AuIn₂ (Fm-3m), shear strain of +3.6% between the [001] and [110] directions / HISS / shearing stress (τ): 0.634 GPa
Hf₂ZrVMn₂Si₄ (Cm), +2.4% axial strain in the [010] direction / PET-OMAD-S (machine-learned potential) / atomic volume: 15.1 Å^3/atom
Ag₂CuAl₄ (R3m) / DFT-LDA (remark: doubtful) / mean density of states in a window of roughly ±0.2 eV centred on EF: 0.287 states/eV per atom
Ag₄HgGe₂Te₇ (Cc) / HSE / computed minimum direct band gap: 0.669 eV
HfZrSbP (P-6m2) / DFT-LDA / computed bandgap: 0.00 eV
C10H6Te2 (P-1), at 0.5 GPa / HSE06+D3 / atomic volume: 12.5 Å^3/atom [experimental value: C10H6Te2 (P-1) at ambient pressure: volume = 13.11 Å³/atom (298 K, diffraction)]
Bi₂Se₃ (C2/m) / GFN1-xTB (tight binding) / atomic volume: 24.8 Å^3/atom [experimental value: Bi2Se3 (R-3m): volume = 28.38 Å³/atom (diffraction)]
MnPtFe₆ (P-6m2) / TM / computed bandgap: 0.00 eV
Zr3Pd2NiAl3 (P-62m), +1% uniaxial strain along [11-20] / r²SCAN / atomic volume: 17.1 Å^3/atom
CuAsTe₃ (Cmc2₁) / MACE-MPA-0 (machine-learned potential) (remark: without LO-TO splitting) / highest optical phonon frequency at Γ: 159 cm^-1
MgHgSi2As4 (Ama2) / GGA-PBEsol / density: 5.045 g/cm^3 / average nearest-neighbor distance ⟨dNN⟩: 2.398 Å / length of lattice vector a: 8.249 Å / lattice parameter b: 8.306 Å / unit-cell edge length c: 11.16 Å
SrIrGaO₆ (P312) / r²SCAN / atomic volume: 13.8 Å^3/atom